[r2SCAN meta-GGA] La6AuIn3 (space group Pnnm): minimum lanthanum–gold bond distance d_min = 2.84 angstrom, minimum lanthanum–indium bond distance d_min = 3.09 angstrom
[r2SCAN meta-GGA] Ga2Ba3Ge4 (space group C2/m): PDOS(EF) of barium 5d orbitals per eV per atom of Ba = 0.65, PDOS(EF) of gallium 4s orbitals per eV per atom of Ga = 0.044, PDOS(EF) of gallium 4p orbitals per eV per atom of Ga = 0.42, PDOS(EF) of germanium 4s orbitals per eV per atom of Ge = 0.033, PDOS(EF) of germanium 4p orbitals per eV per atom of Ge = 0.26
[r2SCAN+rVV10] SnCaSr2N (space group P4/mmm): PDOS(EF) of strontium 4d orbitals per eV per atom of Sr = 0.38, PDOS(EF) of calcium 3d orbitals per eV per atom of Ca = 0.21, PDOS(EF) of tin 5s orbitals per eV per atom of Sn = 0.008, PDOS(EF) of tin 5p orbitals per eV per atom of Sn = 1.39, PDOS(EF) of nitrogen 2p orbitals per eV per atom of N = 0.40
[r2SCAN meta-GGA] Ca5Ge3H (space group I4/mcm): plasma frequency ωp = 1.39 eV, Fermi-surface rms average of vF = 2.08 ×10⁵ m/s, ρ·λ = 57.7 ×10⁻¹⁶ Ω m², minimum plasma frequency = 1.13 eV, highest plasma frequency ωp in any direction = 1.81 eV, resistivity scaling figure of merit ρλ for the best axis = 35.3 ×10⁻¹⁶ Ω m²
[r2SCAN+rVV10] SrAgSeBr (space group R-3m): minimum silver–selenium bond distance d_min = 2.73 angstrom, minimum strontium–bromine bond distance d_min = 3.03 angstrom
[r2SCAN meta-GGA] Al5PdNi4 (space group P4/mmm): PDOS(EF) of nickel 3d orbitals per eV per atom of Ni = 0.46, PDOS(EF) of palladium 4d orbitals per eV per atom of Pd = 0.22, PDOS(EF) of aluminum 3p orbitals per eV per atom of Al = 0.25
[r2SCAN meta-GGA] SrSO4 (space group Pnma): magnitude of e²qQ/h at the S site = 2.57 MHz, max. NQR freq. (S) = 1.47 MHz [experiment: quadrupole coupling 1.31 MHz (for S, for ³³S, by solid-state NMR)]
[r2SCAN+rVV10] KIn2Sn2Cl7 (space group Imm2): average partial charge on potassium by Bader partitioning = 0.90 e, average partial charge on indium by Bader partitioning = 0.78 e, average partial charge on tin by Bader partitioning = 1.28 e, average partial charge on chlorine by Bader partitioning = -0.72 e
[r2SCAN meta-GGA] Al2MoTi5 (space group I4/mmm): net spin moment = 0.00 Bohr magnetons per atom
[r2SCAN+U] Rb2Ni3InF12 (space group R-3m): average partial charge on rubidium by Bader partitioning = 0.94 e, average partial charge on nickel by Bader partitioning = 1.60 e, average partial charge on indium by Bader partitioning = 2.19 e, average partial charge on fluorine by Bader partitioning = -0.74 e
[r2SCAN meta-GGA] SrZrP2O8 (space group C2/m): number of 4d electrons per zirconium atom in filled states = 1.7, VBM-referenced center of mass of the occupied Zr 4d partial DOS = -4.04 eV, number of 3p electrons per phosphorus atom in filled states = 1.0, VBM-referenced center of mass of the occupied P 3p partial DOS = -4.85 eV, number of 2p electrons per oxygen atom in filled states = 5.0, VBM-referenced center of mass of the occupied O 2p partial DOS = -2.61 eV
[r2SCAN meta-GGA] MoHf2B2 (space group Immm): number of 5d electrons per hafnium atom in filled states = 2.9, centre of gravity of the occupied Hf 5d states with respect to the Fermi energy = -2.47 eV, number of 4d electrons per molybdenum atom in filled states = 5.3, centre of gravity of the occupied Mo 4d states with respect to the Fermi energy = -2.26 eV, number of 2p electrons per boron atom in filled states = 2.5, centre of gravity of the occupied B 2p states with respect to the Fermi energy = -3.32 eV
[r2SCAN+rVV10] ErMo(CN)8·4H2O (space group P4/nmm): number of 5d electrons per erbium atom in filled states = 1.2, VBM-referenced center of mass of the occupied Er 5d partial DOS = -3.78 eV, number of 4d electrons per molybdenum atom in filled states = 4.7, VBM-referenced center of mass of the occupied Mo 4d partial DOS = -4.04 eV, number of 2p electrons per carbon atom in filled states = 2.5, VBM-referenced center of mass of the occupied C 2p partial DOS = -3.11 eV
[r2SCAN meta-GGA] InAsO4 (space group Cmcm): E_f = -1.59 eV atom⁻¹ [experiment: InAsO4 (phase not stated): formation enthalpy -233.8 kcal/mol (298 K)]
[r2SCAN+SOC] K3NS2O6·H2O (space group P-1): hole-band spin splitting = 0.00 meV, valence-band spin-splitting constant = 0.00 eV Å, conduction-band spin splitting = 0.00 meV, conduction-band spin-splitting coefficient α = 0.00 eV Å
[r2SCAN meta-GGA] Rh3NaFr2F12 (space group R-3m): atomic volume = 16.7 Å^3/atom
[r2SCAN meta-GGA] ZnPt8Ni2 (space group C2/m): density of states at the Fermi energy including spin-orbit interaction = 0.86 per eV per atom, cohesive energy per atom with spin-orbit coupling (SOC) = 4.87 eV atom⁻¹
[r2SCAN meta-GGA] LiCmMo2O8 (space group I-4): conduction-band density-of-states effective mass = 3.0 m_0, effective density of states at the conduction band edge at 300 K = 1.3e+20 cm⁻³, energy separation to the next conduction band of the same spin = 0.14 eV, mh = 17 m_0, hole DOS mass mdh = 12 m_0, valence band effective density of states Nv at 300 K = 1.1e+21 cm⁻³
[r2SCAN meta-GGA] Rh3Fe4 (space group I4/mmm): E_f = -0.14 eV atom⁻¹
[r2SCAN meta-GGA] Ag2Pt2Pd5 (space group P-1): density of electronic states at εF = 1.10 per eV per atom
[r2SCAN meta-GGA] Ga4IrSc (space group Cmcm): E_f = -0.56 eV atom⁻¹
[r2SCAN shifted to the HSE06 gap] V4CuO11 (space group Cm): principal refractive index at 589 nm (axis nearly normal to the ab plane) = 2.45, refractive index for 589 nm light polarised parallel to the b-axis = 2.49, principal refractive index at 589 nm (3° from a) = 2.61
[r2SCAN+rVV10] Cs2CeY2S6 (space group C2/m): Vzz at the Cs nucleus = -13.2 ×10²¹ V/m², (Vxx − Vyy)/Vzz at the Cs site = 0.03, magnitude of e²qQ/h at the Cs site = 1.09 MHz, max. NQR freq. (Cs) = 0.234 MHz, Vzz at the Ce nucleus = 7.40 ×10²¹ V/m², (Vxx − Vyy)/Vzz at the Ce site = 0.03
[r2SCAN+rVV10] VCo2Te3 (space group P21/m): net spin moment = 0.00 Bohr magnetons per atom